Computed values

Formula  Symmetry  Case  expt.  Method  Calculated maximum gap around the Fermi energy [eV]  Calculated E_gap (HOMO-LUMO) [eV]
chalcopyrite ZnSnP2  -  Au at the Sn position, substituted fraction x = 1/8  undoped ZnSnP2 (I-42d): band gap = 1.66 eV  HSE06  1.133  0.000
tetragonal Mg3CdTe4  P-4m2, tetragonal  Se at the Te position (next to 2 Cd and 2 Mg), substituted fraction x = 1/16  Mg3CdTe4 (alloy, F-43m): band gap = 2.8 eV (film)  HSE06  2.637  2.637